Calculated properties

Task: estimate the r2SCAN meta-GGA result for SnHgPb2Te4 in #10.
Answer: volume 32.5 Å³/atom

Task: estimate the MACE-MPA-0 (machine-learned potential) result for ordered Ge0.5Si0.5O2 in #14.
Answer: volume 8.9 Å³/atom

Task: estimate the DFT (PBEsol) result for Cu2HgGeS3Te in Cm.
Answer: volume 21.4 Å³/atom

Task: estimate the DFT (PBEsol) result for SnFeMn2 in #63.
Answer: volume 13.1 Å³/atom

Task: estimate the DFT (PBEsol) result for Cu2InAlS2Se2 in C2.
Answer: volume 20.9 Å³/atom

Task: estimate the DFT (PBEsol) result for Nb4VIr5 in P4/mmm.
Answer: volume 15.1 Å³/atom

Q: What does PET-OMat-S (machine-learned potential) give for Ti5S4 in #87?
A: The volume is 16.6 Å³/atom.

Task: estimate the mBEEF result for Y2CsBr7 in #65.
Answer: volume 37.2 Å³/atom

Task: estimate the r2SCAN meta-GGA result for Ga3InAl4N8 in #8.
Answer: volume 11.4 Å³/atom

Q: What does PET-OMat-S (machine-learned potential) give for NiMn3 in #194?
A: The volume is 10.7 Å³/atom.

Q: What does r2SCAN meta-GGA give for NbRbCsCl4Br2 in #119?
A: The volume is 31.3 Å³/atom.

Q: What does MACE-MPA-0 (machine-learned potential) give for gallium niobate in #13?
A: The volume is 11.1 Å³/atom.
Measurements on GaNbO4 (C2) find a volume of 12.59 Å³/atom (diffraction).

Task: estimate the PET-OMat-S (machine-learned potential) result for Al4In3TiN8 in #156.
Answer: volume 12.8 Å³/atom

Q: What does DFT (PBEsol) give for neptunium monoxide in #225?
A: The volume is 13.7 Å³/atom.

Q: What does r2SCAN meta-GGA give for Hf3Co2Ge4 in #12?
A: The volume is 15.9 Å³/atom.

Q: What does HSE06 hybrid DFT give for KGaPo2 in I4/mcm?
A: The volume is 35.2 Å³/atom.